## SC16 GaAs(001) slab (Pa-3), film thickness 6.9 Å
r2SCAN results
CBM depth below vacuum: 3.92 eV
lab value: GaAs (cubic, F-43m): electron affinity = 4.07 eV

## rhombohedral Sc2Te3(10-11) slab (R-3c), film thickness 8.9 Å
PBEsol results
CBM depth below vacuum: 4.40 eV

## monoclinic ordered Sn0.5Ge0.5Se (P2_1/c), two-dimensional crystal, layer count 1
LDA results
CBM depth below vacuum: 3.68 eV

## monoclinic ordered WSe0.5Te1.5 (Cm), two-dimensional crystal, 3-layer-thick film
MVS results
remark: doubtful
CBM depth below vacuum: 3.61 eV

## monoclinic ordered KTe0.5Se1.5(001) slab (P2_1/c), film thickness 18.8 Å
HSE06 results
CBM depth below vacuum: 3.12 eV

## Li2GeF6 (P42/mnm), (001) surface, 8.8 Å film
PBEsol results
CBM depth below vacuum: 2.20 eV

## ullmannite-type IrBiTe(001) slab, film thickness 6.5 Å
r2SCAN results
CBM depth below vacuum: 4.32 eV

## tetragonal NaAg2Cl3(100) slab (I4/mmm), film thickness 9.7 Å
HSE06 results
CBM depth below vacuum: 3.29 eV

## hexagonal MoTe2 (P-6m2), two-dimensional crystal, 2-layer-thick film
LDA results
CBM depth below vacuum: 4.02 eV
lab value: MoTe2 (P63/mmc): electron affinity = 4.14 eV (film, 5.6 nm, UPS valence edge combined with the Tauc gap)

## orthorhombic MgCd2S2Se(100) slab (Imm2), film thickness 10.4 Å
HSE06 results
CBM depth below vacuum: 3.78 eV

## orthorhombic YSO(110) slab (Cmce), film thickness 5.1 Å
PBEsol results
CBM depth below vacuum: 2.57 eV

## Hf3TiS8 (R-3m), sheet, 2 layers
TASK results
CBM depth below vacuum: 5.34 eV